DFT results

Compound, Symmetry, observed, Theory, Volume [Å³/atom]
Mg7Ag2Ga, P3m1, -, r2SCAN, 21.4
tetragonal Ta₄GaP, "P4/mcc, #124", -, r2SCAN, 16.1
tetragonal YSc₂Ga₉, "P4/mmm, #123", -, r2SCAN, 17.6
SrZrP2, R-3m, -, r2SCAN, 23.1
orthorhombic (O₂)Zn₂F₅, "Cmmm, #65", -, r2SCAN, 11.4
tetragonal LaRhPdGa₂, "I-4m2, #119", -, r2SCAN, 19.1
YCo2Zn4, I4/mmm, -, r2SCAN, 14.7
monoclinic Na₂Ga₂As₃, "P2₁/c, #14", volume = 22.81 Å³/atom (diffraction), r2SCAN, 22.8
HfGe, Cmcm, -, r2SCAN, 18.1
YPaS3, Pnma, -, r2SCAN, 21.7
tetragonal NaCmNb₄O₁₂, "I4/mmm, #139", -, r2SCAN, 13.5
monoclinic MnPd₈As₂, "Cm, #8", -, r2SCAN, 15.5
orthorhombic Ba₈Ag₃Au₂, "Cmmm, #65", -, r2SCAN, 40.1
orthorhombic GdCu₆, "Pnma, #62", -, r2SCAN, 14.1
orthorhombic CuSnAs₂, "Pmn2₁, #31", -, r2SCAN, 23.7
tetragonal Sc₂MnGeC, "P4/mmm, #123", -, r2SCAN, 16.0